Within GGA-PBE, Ru2BaP2 (space group I4/mmm) is found to have a volume of 20.1 Å³ per atom.
In the lab, LuOI (P4/nmm) shows a volume of 22.80 Å³/atom (293 K, diffraction). LuOI (space group P4/nmm) was studied in HSE06+D3, where its volume equals 21.7 Å³ per atom.
Experimentally, CuSe (P63/mmc) has a volume of 19.31 Å³/atom (diffraction). CuSe (space group P-3m1) was studied in GGA-PBE, where its volume equals 21.5 Å³ per atom.
GaOBr (space group Pca21) was studied in r2SCAN+rVV10, where its volume equals 21.1 Å³ per atom.
ThCuCsTe3 (space group Cmcm) was studied in r²SCAN, where its volume equals 37.2 Å³ per atom.
Experimentally, Ir2Sc (Fd-3m) has a volume of 16.53 Å³/atom (diffraction). cubic Laves phase Ir2Sc was studied in r²SCAN, where its volume equals 16.6 Å³ per atom.
Within r²SCAN, IrOs3Zr2 (space group P63/mmc) is found to have a volume of 16.8 Å³ per atom.
Within r2SCAN+rVV10, Li3TeI (space group P-3m1) is found to have a volume of 26.6 Å³ per atom.
In the lab, ScN (Fm-3m) shows a volume of 11.39 Å³/atom (diffraction). rock-salt ScN (space group Fm-3m) was studied in GGA-PBE, where its volume equals 11.5 Å³ per atom.
BiPd6Ca (space group P4/mmm) was studied in r²SCAN, where its volume equals 17.1 Å³ per atom.
In experiments on Pb3As2O8 (P21/c), the volume is 15.04 Å³/atom (diffraction). Pb3As2O8 (space group R-3m) was studied in r²SCAN, where its volume equals 14.5 Å³ per atom.
Within DFT-LDA, Al2V2Re2O15 (space group R-3m) is found to have a volume of 15.5 Å³ per atom.